First-principles data

With PBEsol, we obtain for gamma-germanium(IV) nitride [Fd-3m] (+1.5% uniaxial strain along [001]) a total energy per atom referenced to zero strain of 1.868 meV per atom and a uniaxial tensile stress (negative in compression) of 4.288 GPa. Calculations on MgSnN2 [P3m1] (-1% biaxial strain in the (0001) plane) with PBE yield an a-axis lattice constant of 3.418 Å, a lattice parameter c of 5.632 Å, a density ρ of 4.984 g/cm3, a mean NN distance of 2.058 Å, a minimum first-shell distance around Sn of 2.008 Å and a maximum distance from Sn to its first-shell neighbors of 2.148 Å. Calculations on W3MoS4Te4 [P3m1] (-2% biaxial strain in the (0001) plane) with rev-vdW-DF2 yield an a-axis lattice constant of 3.277 Å, a lattice parameter c of 26.74 Å, a density ρ of 8.590 g/cm3, a mean NN distance of 2.545 Å, a minimum first-shell distance around Mo of 2.416 Å and a maximum distance from Mo to its first-shell neighbors of 2.713 Å. Calculations on NiRu2 [I4/mmm] with WC yield a D(E) averaged from about 0.2 eV below to about 0.2 eV above EF of 1.205 states/eV per atom and a Fermi velocity averaged over the Fermi surface of 3.813 10⁵ m/s. With PET-OMat-S (machine-learned potential), we obtain for strontium manganite (SrMnO3) [Pm-3m] a volume of 11.7 Å3/atom. As measured, SrMnO3 (P63/mmc) has a volume of 11.64 Å³/atom (diffraction). With HSE06@PBE, we obtain for CdZn3S2Te2 [P-4m2] (-1.6% biaxial strain in the (001) plane) a theoretical minimum direct band gap of 1.517 eV. With EAM (force field), we obtain for WMo [Cmmm] (-1% biaxial strain in the (100) plane) a total energy per atom referenced to zero strain of 5.317 meV per atom and an average of the two in-plane principal stresses (tension taken as positive) of -5.427 GPa. With PBE, we obtain for TiNbO4 [Imm2] a net magnetic moment μ of 0.11 μ_B/atom. Calculations on Pb2CoCdO4 [P4/mmm] with PBEsol (remark: doubtful) yield a net magnetic moment μ of 0.23 μ_B/atom. Calculations on Ba3Ti2SnO9 [Cmmm] (+2.4% uniaxial strain along [100]) with r2SCAN+D3(BJ)-ATM yield an average electron effective mass of 2.06 m_e. With MACE-MPA-0 (machine-learned potential), we obtain for Hg2ZnSSe2 [Cm] a lowest optical phonon frequency at Γ (imaginary shown as negative) of 24.82 cm⁻¹. Calculations on SnPtS4 [C2/m] (+3% biaxial strain in the (001) plane, other dimensions held) with HSE06@PBE yield a theoretical electronic band gap of 1.30 eV. With Tersoff (force field), we obtain for silicon dioxide (SiO2) [P1] (+2% biaxial strain in the (001) plane, other dimensions held) a total energy per atom referenced to zero strain of 6.483 meV per atom and an average of the two in-plane principal stresses (tension taken as positive) of 2.712 GPa. With r2SCAN, we obtain for a sheet of MgP2ZrS6 a DOS at EF of 0.440 states/eV per atom. Calculations on Cs2ClBr [P4mm] (-1.5% biaxial strain in the (001) plane) with PBE yield a lattice strain perpendicular to the (001) planes of 0.598 %. Calculations on magnesium zirconate (MgZrO3) [Pnma] with PBEsol yield a theoretical electronic band gap of 4.04 eV.